Simulation summary

MnMg2LiTe4 (I-42m, no. 121); PBE; formation energy per atom -0.59 eV per atom
Mg3Pd (Cmcm); r²SCAN; volume 19.2 Å³ per atom [experiment: Mg3Pd (P63cm): volume = 19.39 Å³/atom (293 K, diffraction)]